{"formula": "CoNi4Si10", "sg": "No. 166", "xc": "PBEsol", "electronic DOS in a window of about ±0.4 eV centered on the Fermi energy [states/eV per atom]": 0.231}
{"formula": "Ta3V7Si6", "sg": "No. 189", "xc": "SCAN", "electronic DOS in a window of about ±0.4 eV centered on the Fermi energy [states/eV per atom]": 0.652}
{"formula": "cubic nickel chromite", "xc": "PBEsol", "electronic DOS in a window of about ±0.4 eV centered on the Fermi energy [states/eV per atom]": 0.510, "spin polarisation near the Fermi level [%]": 96.94, "maximum spin magnetic moment on a single atom [μ_B]": 2.635, "observed": "NiCr2O4 (Fddd): ordered moment = 1.83 μB (for Ni, 2 K, neutron powder diffraction)"}
{"formula": "Sn5Ge7", "sg": "No. 143", "xc": "SCAN", "electronic DOS in a window of about ±0.4 eV centered on the Fermi energy [states/eV per atom]": 0.108}
{"formula": "ZrTa3Nb4N8", "sg": "No. 156", "case": "+1% biaxial strain in the (0001) plane, other dimensions held", "xc": "r²SCAN", "electronic DOS in a window of about ±0.4 eV centered on the Fermi energy [states/eV per atom]": 0.227, "E_strained − E_unstrained [meV per atom]": 5.248, "average in-plane stress (tensile positive) [GPa]": 7.950}
{"formula": "VW7N8", "sg": "P3m1", "xc": "WC", "electronic DOS in a window of about ±0.4 eV centered on the Fermi energy [states/eV per atom]": 0.422}
{"formula": "Ti2SSeTe2", "sg": "P3m1", "case": "on the lattice of Hf2SSeTe2", "xc": "PBE+D3(BJ)", "remark": "doubtful", "electronic DOS in a window of about ±0.4 eV centered on the Fermi energy [states/eV per atom]": 0.441}
{"formula": "GeBiSbTe4", "sg": "C2/m", "case": "+0.5% biaxial strain in the (010) plane", "xc": "r²SCAN", "remark": "doubtful: the average over energy may be far from the value at the Fermi level itself, and can even change the other way", "electronic DOS in a window of about ±0.4 eV centered on the Fermi energy [states/eV per atom]": 0.410}
{"formula": "linnaeite (tricobalt tetrasulfide)", "case": "+2.25% biaxial strain in the (001) plane", "xc": "PBE", "electronic DOS in a window of about ±0.4 eV centered on the Fermi energy [states/eV per atom]": 0.628}
{"formula": "SnGeTe4", "sg": "No. 36", "xc": "PBE", "electronic DOS in a window of about ±0.4 eV centered on the Fermi energy [states/eV per atom]": 0.440}
{"formula": "NbWMo2S8", "sg": "No. 25", "case": "+1.5% shear strain between [100] and [001]", "xc": "LDA", "electronic DOS in a window of about ±0.4 eV centered on the Fermi energy [states/eV per atom]": 0.293}
{"formula": "FeNi2ZnAl2", "sg": "Pm", "case": "+1% uniaxial strain along [001]", "xc": "PBE", "electronic DOS in a window of about ±0.4 eV centered on the Fermi energy [states/eV per atom]": 0.623, "spin polarisation near the Fermi level [%]": -11.38, "maximum spin magnetic moment on a single atom [μ_B]": 0.829, "E_strained − E_unstrained [meV per atom]": 0.682, "uniaxial tensile stress (negative in compression) [GPa]": 1.707}